Simulation summary

crystal, symmetry, functional, result, measured
α-manganese sulfide, -, rVV10, ΔH_f -0.5 eV/atom, "formation enthalpy -213.4 kJ/mol (298 K, Mills's evaluation of mainly calorimetric measurements)"
C15 LaRh2, Fd-3m, GGA-PBEsol, magnetic moment 0.0 μ_B/atom, -
reedmergnerite (NaSi3BO8), -, optB86b-vdW, incompressibility 74 GPa, "bulk modulus 68.7 GPa (triclinic feldspar, B ordered in T1o, high-pressure powder X-ray diffraction)"
barium copper sulfur fluoride (BaCuSF), "P4/nmm, #129", revPBE+D3, atomic volume 19 Å³/atom, -
Na2 O12 Se4 Zn3, "C2/c, #15", rVV10, cell length a 12.153 Å; length of lattice vector b 6.711 Å; unit cell dimension c 14.902 Å; interaxial angle β 90.66 °, -
AlB2-type tantalum diboride, "P6/mmm, #191", PBE0, rigidity modulus μ of the isotropic aggregate 221 GPa; E (polycrystalline average) 541 GPa; isotropic Poisson's ratio 0.225; elastic tensor component C11 659 GPa; elastic tensor component C12 137 GPa; elastic tensor component C13 218 GPa, "shear modulus 228 GPa (powder), Young's modulus 551 GPa (powder)"
H2 Mg7 O16 Si4, "C2, #5", MS2, ΔH_f -2.7 eV/atom, -
wurtzite CdSe, P63mc, HSE, atomic volume 29 Å³/atom, volume 28.05 Å³/atom (diffraction)
RbBi2, Fd-3m, revTPSS, cell length a 9.547 Å, a = 9.609 Å (C15)
Cu2Sb-type dimanganese antimonide, -, r²SCAN+D4, spin magnetic moment of Mn 4.20 μB, "ordered moment 3.87 μB (single crystal, for Mn, single-crystal neutron diffraction extrapolated to 0 K)"
yttrium hexaboride (YB6), "Pm-3m, #221", r²SCAN0, cell length a 4.077 Å, a = 4.1 Å (cubic)
C15 LuFe2, Fd-3m, r²SCAN+D3, cell length a 7.172 Å, a = 7.217 Å (MgCu2 type)